PET-OMat-S (machine-learned potential) run on GaAu (Pnma) (remark: doubtful: it relaxed to a cell whose proportions differ from the given one's by over 8%) finished: average volume per atom = 18.4 Å^3/atom [measured: volume = 17.14 Å³/atom (diffraction)]
r2SCAN run on Ti2ZnSn (I4/mmm), (100) surface, 8.0 Å film finished: mean nearest-neighbour (NN) spacing = 2.805 Å, slab thickness d between the centres of the outermost atoms = 6.451 Å, shortest nearest-neighbor distance = 2.777 Å
bond-order (force field) run on Zn2CdTe3 (Cmc2_1) finished: average volume per atom = 29.4 Å^3/atom
AM05 run on Mg3MoN4 (C2/m), (100) surface, 9.0 Å film finished: VBM depth below vacuum = 4.62 eV
PBEsol run on NiCo (P-6m2), (11-20) face, 6.1 Å thin film finished: net magnetization = 1.26 Bohr magnetons per atom
LDA run on Ca2PbBr6 (C2/m), sheet, 2 layers finished: calculated bandgap energy = 3.47 eV
r2SCAN run on K2RbH2F (I4/mmm) finished: average volume per atom = 22.3 Å^3/atom
PET-MAD-S 1.6+D3(BJ) (machine-learned potential) run on rutile SnO2 (P42/mnm) finished: average volume per atom = 12.0 Å^3/atom [measured: volume = 11.92 Å³/atom (diffraction)]
PBEsol+DMFT run on W3VN4 (Imm2), (100) face, 5.7 Å thin film finished: largest persistent d-electron local moment in the paramagnet = 0.713 μB, largest instantaneous d-electron local moment = 1.860 μB, quasiparticle mass enhancement = 1.276
PBEsol run on CoAuIn2Sb2 (R-3m), (11-20) face, 4.4 Å thin film finished: surface formation energy = 0.75 J/m²
PET-MAD-S 1.6 (machine-learned potential) run on MoTiW2S8 (Pmm2), neutral interstitial H atom (H_i), 24-atom supercell, referenced to the pure elements (remark: doubtful: it includes the strain energy of another functional's geometry) finished: defect formation energy = 0.07 eV
r²SCAN+SOC run on SnGeTe2 (C2), neutral vacant Ge site (Va_Ge) (site 2 of 3), 36-atom supercell, referenced to the pure elements (remark: doubtful: it includes the strain energy of another functional's geometry) finished: defect formation energy = -0.02 eV
LDA run on Bi2S2Se (R-3m), sheet, 1 layer finished: cleavage energy E_cl = 0.22 J/m²
r²SCAN+D3(BJ)-ATM run on Ag2NaPS4 (I-42m), neutral Ag on the Na site (Ag_Na), 32-atom supercell, referenced to the pure elements (remark: doubtful: it includes the strain energy of another functional's geometry) finished: defect formation energy = 2.55 eV
revTPSS run on BiMgRb (P4/nmm), (100) face, 7.4 Å thin film (remark: doubtful: it includes the strain energy of another functional's geometry) finished: surface formation energy = 0.38 J/m²
PBEsol+D3(BJ) run on GeSi3C3Sn (Pm), As substitutional on Sn (As_Sn), 1-in-4 replacement (remark: doubtful: it includes the strain energy of another functional's geometry) finished: substitution energy = 0.93 eV
PET-OMat-S (machine-learned potential) run on SnGaCo (Ima2) finished: bulk modulus B_0 = 101 GPa
r2SCAN run on BaCa2Mg2Sn2 (R-3m), Zn substituting for Mg, 1 in 8 finished: average DOS within approximately ±0.4 eV of the Fermi level = 0.204 states/eV per atom
vdW-DF2 run on NiPt2Fe2Mn (P4/mmm) (remark: not the ground state) finished: average DOS within approximately ±0.2 eV of the Fermi level = 0.796 states/eV per atom, near-E_F spin polarization = -48.09 %, maximum site-projected spin moment = 3.615 μB
r²SCAN+rVV10+SOC run on Bi2IrSc4 (I4/mcm) finished: average DOS within approximately ±0.4 eV of the Fermi level = 0.620 states/eV per atom
r²SCAN+D3(BJ) run on VWS2Se2 (P1), neutral vacant Se site (Va_Se) (site 2 of 4), cell size N_atoms = 24 finished: average outward displacement of the defect's nearest neighbors = 0.140 Å, greatest distance moved by any host atom = 0.438 Å
r²SCAN+SOC run on TaHf2VC4 (R-3m), Nb substitutional on Hf (Nb_Hf), 1-in-8 replacement finished: average DOS within approximately ±0.4 eV of the Fermi level = 0.332 states/eV per atom
MVS run on Zr4CN3 (P4/mmm) finished: average DOS within approximately ±0.2 eV of the Fermi level = 0.287 states/eV per atom
PET-MAD-S 1.6 (machine-learned potential) run on YH2Cl (P6/mmm), (11-20) surface, 7.6 Å film finished: surface formation energy = 0.51 J/m²
LAK run on GaAsO4 (C2221) finished: calculated smallest direct gap = 4.209 eV
HISS run on Hg4MgSeTe4 (Imm2), (100) face, 9.1 Å thin film finished: calculated smallest direct gap = 1.720 eV
PBEsol run on inverse Heusler CoFe2Ge, Cu substitutional on Co (Cu_Co), doped with 12.5% copper finished: cell length a = 5.646 Å, mean dopant–neighbour distance over the 8 closest atoms = 2.475 Å, change in cell volume per atom = 0.720 %
HSE03 run on NbTi4HfN6 (P4mm), Pb substitutional on Hf (Pb_Hf), 1-in-4 replacement finished: average DOS within approximately ±0.4 eV of the Fermi level = 0.287 states/eV per atom
r2SCAN run on Cs2Ca2H2ClF3 (Fmmm) finished: bulk modulus B_0 = 37 GPa
r2SCAN run on Zn4SSeTe2 (I-42m) finished: average volume per atom = 24.7 Å^3/atom
PBEsol run on Sn2Co (I4/mcm) finished: average DOS within approximately ±0.4 eV of the Fermi level = 0.537 states/eV per atom
r2SCAN run on V2SrBa2O8 (R-3m), neutral interstitial Sr (Sr_i), cell size N_atoms = 26 finished: total magnetization of the cell = 2 μB, maximum site-projected spin moment = 0.920 μB